Calculated properties

Calculations on Nb2NiO6 [P42/mnm] with r²SCAN+U+rVV10 yield an atomic volume of 11.2 Å³ per atom. When Nb2NiO6 (Pbcn) is measured, the volume is 11.09 Å³/atom (diffraction).

Calculations on AlCu3Ti [R-3m] with DFT (r2SCAN) yield an atomic volume of 13.2 Å³ per atom.